Computed values

r2SCAN gives cubic MgIr₈Al₇ (space group Pm3̄m, cubic) a bulk elastic modulus of 242 GPa. r2SCAN+rVV10 gives tetragonal LiBaN (space group P4₂/mmc, tetragonal) a modulus of rigidity of 18 GPa and a modulus of elasticity in tension of 47 GPa. r2SCAN, for the best-conducting or the mean polarisation predicts that InTe (space group Fm-3m) has a photon energy at which the interband ε2 reaches 1 for the best-conducting or the mean polarization of 1.68 eV and an Epl of the lowest plasmon mode (best-conducting or average polarization) of 1.60 eV. Measurements on (SF3)(BF4) (Pnma) find a volume of 13.77 Å³/atom (diffraction). r2SCAN+rVV10 gives rhombohedral (SF₃)(BF₄) (trifluorosulfonium tetrafluoroborate) (space group R3m, rhombohedral) a volume of 14 Å3/atom. DD-RSH-CAM with spin-orbit coupling predicts that HfNbO3N (space group P21) has a theoretical bandgap of 4.1 eV. r2SCAN gives tetragonal Ba₆Bi₃O₂ (space group I4/mmm, tetragonal) a variation of reflectance R with polarisation at 633 nm of 4 points and a CIELAB a* − b* of 3.0. r2SCAN+D4 predicts that NbSI2 (space group C2) has a volume of 32 Å3/atom. Experimentally, PbS (Fm-3m) has a volume of 25.91 Å³/atom (150 K, diffraction). HSE06+D3 gives B1 lead sulfide a volume of 25 Å3/atom. r2SCAN, from the Fermi surface predicts that orthorhombic YAl (space group Cmcm, orthorhombic) has an average Drude plasma frequency of 3.87 eV. r2SCAN predicts that hexagonal tungsten bronze-type aluminum fluoride has a highest principal lattice thermal conductivity (LTC) at 300 K from an r2SCAN phonon BTE calculation of 13.40 W/m·K and an increase in κL from natural abundance to isotopically pure at 300 K in r2SCAN of 0 %. HSE06 gives trigonal Ge₂W₂Mo₃N₄Te₆S₂ (space group P3, trigonal) a theoretical bandgap of 1.6 eV. HSE06 gives monoclinic Ga₃BN₂ (space group P2₁/c, monoclinic) a theoretical bandgap of 0.0 eV.